- Cd2 Mg1 Te4 Zn1 in Cm, no. 8, [100]–[010] shear strain: +4.5%: GLLB-SC mean electron mass 0.12 m_e
- omeiite (OsAs2) in Pnnm, no. 58: PET-MAD-S 1.6 (machine-learned potential) bulk modulus 162 GPa
- Sn in P63/mmc, +1.6% biaxial strain in the (11-20) plane, other dimensions held: vdW-DF-cx density of states within about 0.2 eV of the Fermi level 0.050 states/eV per atom, energy relative to the unstrained cell 5.307 meV/atom, mean in-plane stress, positive in tension 1.408 GPa
- Fe3 Ni8 Pt1 in Pmmm, no. 47, biaxially strained by +1.5% in the (100) plane: PBEsol volume 11 Å³/atom
- rock-salt SrTe in Fm-3m: PBEsol density 4.939 g/cm³, mean distance to the nearest neighbour 3.307 Å, lattice constant a 6.615 Å, mean distance from the Sr site to its 6 nearest neighbours 3.307 Å; vs observed: density 4.83 g/cm³ (rock-salt), a = 6.65 Å (rock salt)
- B1 In3 P4 in P-43m, no. 215: PBEsol (remark: doubtful) static permittivity 16
- As3Ga3N4Sb2 in P3m1: rVV10 density of states within about 0.4 eV of the Fermi level 0.350 states/eV per atom
- SiGe5N8 in Pm, +2.25% shear strain between [010] and [001]: HSE06 computed band gap 3.7 eV
- calcite-type zinc carbonate, biaxially strained by +1.5% in the (0001) plane: PBEsol volume 9 Å³/atom; vs observed: unstrained ZnCO3 (R-3c): volume 9.39 Å³/atom (diffraction)
- monoclinic gallium oxide, ε_biax = +3% in the (001) plane, all other strains zero: HSE06@PBE computed smallest direct gap 3.072 eV; vs observed: unstrained Ga2O3 (β, C2/m): smallest direct gap 4.9 eV (ARPES)
- Fe1 Mn1 Rh2 in P4/mmm, no. 123: r2SCAN (remark: doubtful: it includes the strain energy of another functional's geometry) energy of formation -0.3 eV/atom
- AlIn2GaAs4 in P-42m: rSCAN hole mass (harmonic mean over directions) 0.117 m_e
- Al2 Ga1 K1 in F-43m, no. 216: PET-MAD-S 1.6 (machine-learned potential) elastic constant C11 53.54 GPa, elastic constant C12 27.44 GPa, elastic constant C44 -27.74 GPa
- Cl2 K1 P1 Pb2 in P-6m2, no. 187: PBE+D3(BJ) mean electron mass 0.57 m_e
- Ru3 Si2 Th1 in P6/mmm, no. 191: LDA density of states within about 0.2 eV of the Fermi level 0.605 states/eV per atom
- N4 Sc3 Ti1 in Pm-3m, no. 221, uniaxial strain ∥ [111]: +1%: PBEsol lattice constant a 4.401 Å, density 4.652 g/cm³, mean distance to the nearest neighbour 2.200 Å, shortest distance from Sc to its first shell of neighbours 2.200 Å, longest distance from Sc to its first shell of neighbours 2.200 Å, mean transverse strain -0.188 %
- Al1 Ga1 N4 Y2 in Cm, no. 8: HSE06@PBE computed smallest direct gap 2.506 eV
- Ge1 Ni1 Pt3 Si3 in Pm, no. 6: LDA density of states within about 0.2 eV of the Fermi level 0.288 states/eV per atom
- Co1 Cu1 Ni2 in R3m, no. 160: PET-OMat-S (machine-learned potential) energy of formation 0.0 eV/atom
- Hg4 S5 Zn1 in R3m, no. 160, biaxially strained by -2.4% in the (10-10) plane: PBE computed band gap 0.0 eV
- F4 Li1 P1 in P-43m, no. 215: PBEsol volume 13 Å³/atom
- rock-salt barium sulfide in Fm-3m, no. 225: PBE volume 34 Å³/atom; vs observed: volume 32.58 Å³/atom (diffraction)
- Au2 In6 Sn1 in P-3m1, no. 164, P3m1 site ordering, fraction of unlike pairs = 17%: PBEsol energy of formation -0.1 eV/atom
- InGa5P6 in Cm, -1.5% biaxial strain in the (001) plane: PBE+rVV10L computed band gap 1.1 eV